Computed values

Formula, Symmetry, Case, Theory, Remark, Result, measured
ordered K₀.₄Na₀.₆Br, "I4/mmm, tetragonal", on the lattice of K2Na3Cl5, PBEsol, without LO-TO splitting, highest zone-center phonon frequency 233 cm⁻¹, -
TaNbC2, P-6, -, vdW-DF-cx, -, density of states within about 0.4 eV of the Fermi level 0.519 states/eV per atom, -
normal spinel magnesium gallium oxide, -, +4.5% biaxial strain in the (001) plane, GFN1-xTB (tight binding), -, volume 11.3 Å³ per atom, -
ordered Hg₀.₈Zn₀.₂S, "I4̄m2, tetragonal", -, PET-MAD-S 1.6 (machine-learned potential), -, elastic constant C44 25.20 GPa, -
ordered Cd₀.₂₅Zn₀.₇₅S₀.₂₅Se₀.₇₅, "R3m, rhombohedral", -, PBEsol, -, hole mass (harmonic mean over directions) 0.238 m_e, -
titanium orthosilicate, "P2, monoclinic", +3% biaxial strain in the (010) plane, LDA, doubtful, mean electron effective mass 6.00 electron masses, -
Hf2V2CN3, C2/m, +1% biaxial strain in the (100) plane, r2SCAN, -, volume 10.6 Å³ per atom, -
In₂V₂O₃S₃, "C2, monoclinic", spins alternating (100) planes, PBE+U, -, calculated band gap 0.79 eV, -
RuCoSi₄, "R3̄m, rhombohedral", at 16 GPa, vdW-DF-cx, -, density of states within about 0.4 eV of the Fermi level 0.354 states/eV per atom, -
rock-salt LaTe, Fm-3m, -0.75% biaxial strain in the (110) plane, PET-OMat-S (machine-learned potential), -, volume 33.8 Å³ per atom, unstrained LaTe (Fm-3m): volume = 32.91 Å³/atom (diffraction)
InGa3Al2P6, Pm, -, GW (G₀W₀@PBE), -, calculated smallest direct gap 2.189 eV, -
tetragonal perovskite PbVO₃, -, +1.5% biaxial strain in the (001) plane, PBEsol, -, volume 13.2 Å³ per atom, "unstrained PbVO3 (P4mm): volume = 13.49 Å³/atom (293 K, diffraction)"
NaTl-type LiCd, "Fd3̄m, cubic", -, PBEsol, -, volume 18.1 Å³ per atom, -
In₆GaTe₆Se, "R3m, rhombohedral", -1% biaxial strain in the (0001) plane, PET-MAD-S 1.6 (machine-learned potential), -, volume 28.7 Å³ per atom, -
Ga₆P₂AsSb₃, "Pm, monoclinic", -0.8% biaxial strain in the (001) plane, PBEsol, -, volume 24.3 Å³ per atom, -
GaAlP2, P-4m2, -, LDA, -, hole mass (harmonic mean over directions) 0.261 m_e, -